| crystal | space group | system | experiment | method | remark | result |
|---|---|---|---|---|---|---|
| brookite TiO2 | Pbca | - | a = 5.138 Å (single crystal, 298 K, single-crystal X-ray diffraction, on the paper's own axes), density = 4.1 g/cm³ (brookite, specific gravity) | r2SCAN | - | a 5.151 Å; unit-cell parameter b 9.194 Å; lattice parameter c 5.458 Å; theoretical density 4.104 g/cm³; mean distance to the closest neighbouring atom 1.889 Å; shortest nearest-neighbor distance 1.872 Å |
| Sn₃Pb₃Te₂Se₄ | #8 | - | - | r2SCAN | doubtful: it includes the strain energy of another functional's geometry | formation enthalpy -0.5 eV atom⁻¹ |
| Pb2TeSe | Pmmm | - | - | LDA | - | formation enthalpy -0.4 eV atom⁻¹ |
| Mg2CeSi2 | P4/mmm | - | a = 4.25, c = 5.765 Å (diffraction) | PBEsol | - | a 4.169 Å; lattice parameter c 5.786 Å; theoretical density 4.045 g/cm³; mean distance to the closest neighbouring atom 2.633 Å; mean Ce–neighbor distance (16 nearest neighbors) 3.363 Å |
| PdK₂F₃Cl | #38 | V(Cl)⁰ defect, 28-atom simulation cell | - | DD-r2SCANH | - | computed ε(lowest unoccupied) − ε(highest occupied) 5.275 eV; total spin magnetic moment of the cell 1 Bohr magnetons; largest on-site spin moment 0.756 Bohr magnetons |
| AlMg₄Ca₅ | #123 | V(Ca)⁰ defect (site 1 of 3), 40-atom cell, μ_i = μ_i(pure element) | - | r2SCAN+D3(BJ) | doubtful | energy of formation 1.4 eV |
| Zn₃GeSb₄ | #121 | Cᵢ⁰ defect, 32-atom cell, μ_i = μ_i(pure element) | - | r2SCAN+SOC | doubtful: it includes the strain energy of another functional's geometry | energy of formation 3.0 eV |
| HfPdGe | P63mc | neutral Pd-on-Ge antisite, 36-atom cell, from the pure elements | - | PBEsol | - | energy of formation 1.3 eV |